First-principles data

N3Ti2Zr2 in C2/m by r²SCAN+SOC → theoretical VBM–CBM gap 0.00 eV
Pd5S2 in C2/c, (001) surface, 10.7 Å film by HSE06 hybrid DFT → theoretical VBM–CBM gap 0.00 eV
Al2PZr6 in P-62m by HSE06 hybrid DFT → theoretical VBM–CBM gap 0.00 eV
ZrCo4P2 in P42/mnm, (001) surface, 5.2 Å film by HSE06 hybrid DFT → theoretical VBM–CBM gap 0.00 eV
FePt2(001) slab in I4/mmm, 22.6 Å thick layer by HSE06 hybrid DFT → theoretical VBM–CBM gap 0.00 eV
HCoOCl in P63mc, (11-20) surface, 8.2 Å film by PBEsol+DMFT → theoretical VBM–CBM gap 4.45 eV
Pd2SnU2 in P4/mbm by DFT (PBEsol) → theoretical VBM–CBM gap 0.00 eV [lab value: band gap = 0 eV (a metal, no gap)]
iron(II) sulfate(100) slab in Pmn21, 8.9 Å thick layer by HISS (remark: not the ground state) → theoretical VBM–CBM gap 5.63 eV
In2MnNiO6(010) slab in P21/c, 10.6 Å thick layer by HSE06 hybrid DFT → theoretical VBM–CBM gap 2.68 eV
AuBi2Sb(10-10) slab in R-3m, 11.2 Å thick layer by r²SCAN+SOC → theoretical VBM–CBM gap 0.00 eV
N2Se2Sr5 in C2/m by SG4 → theoretical VBM–CBM gap 0.60 eV
W2Mo in I4/mmm, (101) surface, 11.9 Å film by DFT (PBEsol) → theoretical VBM–CBM gap 0.00 eV